Computed values

Q: What does r2SCAN give for Mo₂TiMgO₆ (No. 44)?
A: The largest atom-resolved magnetic moment is 1.37 μ_B, the net magnetization is 0.00 T and the energy of the lowest non-ferromagnetic order relative to the ferromagnetic state is -133 meV per magnetic atom.

Q: What does r2SCAN+U+rVV10 give for WBr₂Cl₂ (No. 65)?
A: The largest atom-resolved magnetic moment is 1.24 μ_B, the net magnetization is 0.00 T and the energy of the lowest non-ferromagnetic order relative to the ferromagnetic state is -26 meV per magnetic atom.

Task: estimate the r2SCAN result for CrFe₃Ba₄O₈ (No. 123).
Answer: largest atom-resolved magnetic moment 3.35 μ_B, net magnetization 0.00 T, spin polarization ratio at the Fermi energy (absolute value) 83 % and energy of the lowest non-ferromagnetic order relative to the ferromagnetic state -80.1 meV per magnetic atom

Task: estimate the r2SCAN+D4 result for copper difluoride (CuF₂) (No. 141).
Answer: largest atom-resolved magnetic moment 0.72 μ_B, net magnetization 0.00 T and energy of the lowest non-ferromagnetic order relative to the ferromagnetic state -66 meV per magnetic atom
Experiment gives CuF2 (monoclinic distorted rutile, P21/c) an ordered moment of 0.75 μB (for Cu, neutron powder diffraction).

Task: estimate the r2SCAN result for Cs2VF6 (I4/mmm) (remark: the magnetic order is undecided).
Answer: largest atom-resolved magnetic moment 0.76 μ_B, net magnetization 0.06 T and energy of the lowest non-ferromagnetic order relative to the ferromagnetic state 0.0 meV per magnetic atom

Q: What does r2SCAN+U give for VCu₄Cl₇ (No. 216)?
A: The largest atom-resolved magnetic moment is 2.42 μ_B, the net magnetization is 0.08 T, the spin polarization ratio at the Fermi energy (absolute value) is 100 % and the energy of the lowest non-ferromagnetic order relative to the ferromagnetic state is 40 meV per magnetic atom.

Task: estimate the r2SCAN+U result for MnNiMg₅O₈ (No. 71).
Answer: largest atom-resolved magnetic moment 2.85 μ_B, net magnetization 0.41 T, spin polarization ratio at the Fermi energy (absolute value) 94 % and energy of the lowest non-ferromagnetic order relative to the ferromagnetic state 35.1 meV per magnetic atom

Task: estimate the r2SCAN+U result for Fe₂SrO₄ (No. 2).
Answer: largest atom-resolved magnetic moment 4.01 μ_B, net magnetization 0.00 T and energy of the lowest non-ferromagnetic order relative to the ferromagnetic state -1 meV per magnetic atom

Task: estimate the PBE result for RbGd2F7 (Fd-3m).
Answer: largest atom-resolved magnetic moment 6.82 μ_B, net magnetization 0.00 T and energy of the lowest non-ferromagnetic order relative to the ferromagnetic state 0.0 meV per magnetic atom

Task: estimate the r2SCAN+U+rVV10 result for Tc₃WN₄Cl₈ (No. 5) (remark: the magnetic order is undecided).
Answer: largest atom-resolved magnetic moment 0.39 μ_B, net magnetization 0.04 T and energy of the lowest non-ferromagnetic order relative to the ferromagnetic state 0.0 meV per magnetic atom

Q: What does r2SCAN+U give for CrRb₂F₅ (No. 123)?
A: The largest atom-resolved magnetic moment is 2.38 μ_B, the net magnetization is 0.00 T and the energy of the lowest non-ferromagnetic order relative to the ferromagnetic state is -12 meV per magnetic atom.

Task: estimate the PBE result for NiK₂O₂ (No. 139).
Answer: largest atom-resolved magnetic moment 1.19 μ_B, net magnetization 0.00 T and energy of the lowest non-ferromagnetic order relative to the ferromagnetic state -7 meV per magnetic atom